Crystal	Symmetry	Case	Functional	Remark	Result	measured
ThY2CaTe6	P21/m, no. 11	-	r2SCAN+rVV10	-	total magnetic moment per atom 0.00 μB/atom	-
AuBe5-type Ni5Zr	F-43m, no. 216	-	r²SCAN	-	average volume per atom 12.2 A^3/atom	-
Rb2Mn3SnAs4	Cm	transition: Néel	PBE force theorem	-	Weiss constant θ from force-theorem Jij -1565 K	-
PdBa2O2F2	I4/mmm, no. 139	-	r²SCAN	-	theoretical density 6.18 g/cm³; formation energy ΔEcp relative to the most competing phases 57 meV atom⁻¹; cohesive energy (E_coh) 5.00 eV per atom	-
MnAl2O5	C2/m	-	r2SCAN+U	-	E_form -2.70 eV per atom	-
AgLiO2	C2/m, no. 12	-	r2SCAN+rVV10	-	theoretical density 5.75 g/cm³; formation energy ΔEcp relative to the most competing phases 35 meV atom⁻¹; cohesive energy (E_coh) 3.51 eV per atom	-
poitevinite (CuSO4·H2O)	-	-	GGA-PBE	-	total magnetic moment per atom 0.00 μB/atom	-
Lu2SrSe4	Pnma, no. 62	-	r2SCAN+rVV10	-	average volume per atom 26.3 A^3/atom	-
Ba2FeInO5	Imma	-	r2SCAN+U	-	maximum local moment m_max 3.65 μB; saturation magnetisation μ_0M_s 0.00 T; lowest energy among non-FM spin configurations, referenced to FM -191 meV per magnetic atom	-
MnLaCaO4	I4mm, no. 107	-	r2SCAN+U	the magnetic order is undecided	maximum local moment m_max 3.34 μB; saturation magnetisation μ_0M_s 0.52 T; absolute value of the spin polarization at EF 100 %; lowest energy among non-FM spin configurations, referenced to FM 1 meV per magnetic atom	-
InKO2	I-42d, no. 122	compare: structure	LDA against the same structure	-	total energy in the local density approximation minus that of the lower structure in the attempt's report 135 meV atom⁻¹	-
CuKS	P4/nmm, no. 129	-	r2SCAN+rVV10	-	theoretical density 3.76 g/cm³; formation energy ΔEcp relative to the most competing phases 100 meV atom⁻¹; cohesive energy (E_coh) 3.47 eV per atom	-
KClO2 (potassium chlorite)	Cmcm, no. 63	-	r²SCAN	-	average volume per atom 17.9 A^3/atom	volume 18.07 Å³/atom (293 K, diffraction)
Y3AgRh2Te4	I-42d	-	r2SCAN+rVV10	-	theoretical density 7.79 g/cm³; cohesive energy (E_coh) 4.90 eV per atom	-
PbPt5Ru4	Cmmm, no. 65	-	GGA-PBE	-	bulk modulus 215 GPa	-
Mo3KS3	P63/m, no. 176	-	r²SCAN	-	E_form -0.95 eV per atom	-
Mo4As2S11	P3, no. 143	-	r2SCAN+rVV10	-	E_form -0.71 eV per atom	-
PtK2Te	Cmcm, no. 63	-	r²SCAN	-	E_form -0.76 eV per atom	-
AlNd2O3N	I4mm, no. 107	-	GGA-PBE	-	shear elastic modulus 105 GPa; Young's modulus of elasticity 262 GPa	-
CoF3 (cobalt trifluoride)	I4/mmm, no. 139	-	r2SCAN+U	-	E_form -2.11 eV per atom	CoF3 (R-3c): formation enthalpy -790 kJ/mol (298 K)
Zn6V	C2/m, no. 12	-	r²SCAN	-	total magnetic moment per atom 0.00 μB/atom	-
Ba2CrO4	Pnma	-	r²SCAN	-	theoretical density 5.48 g/cm³; formation energy ΔEcp relative to the most competing phases -25 meV atom⁻¹; cohesive energy (E_coh) 5.49 eV per atom	-
KMnO2	Pmma	-	r2SCAN+U+rVV10	-	total magnetic moment per atom 0.00 μB/atom	-
Hf2EuSrO6	Cmmm, no. 65	-	r²SCAN	-	average volume per atom 13.7 A^3/atom	-
AlB3O6	C2	-	r²SCAN	-	average volume per atom 10.6 A^3/atom	-
BaZrF6 (barium hexafluorozirconate)	Fm-3m, no. 225	-	GGA-PBE	-	computed energy band gap 7.01 eV	-
Cu2BaS4	P42/mnm, no. 136	-	HSE	-	computed energy band gap 0.65 eV	-
Ag6Ti2Li7	P-3m1, no. 164	-	r²SCAN	-	total magnetic moment per atom 0.00 μB/atom	-
cubic potassium cadmium fluoride	-	-	r²SCAN	-	theoretical density 4.10 g/cm³; formation energy ΔEcp relative to the most competing phases 27 meV atom⁻¹; cohesive energy (E_coh) 3.59 eV per atom	-
O3-lithium iron(III) oxide	-	-	HSE	-	average volume per atom 9.1 A^3/atom	-
SnRaSe2S	Pnma, no. 62	-	HSE	-	computed energy band gap 1.25 eV	-
TaSbO3	F-43m, no. 216	-	r2SCAN+D4	-	E_form -2.22 eV per atom	-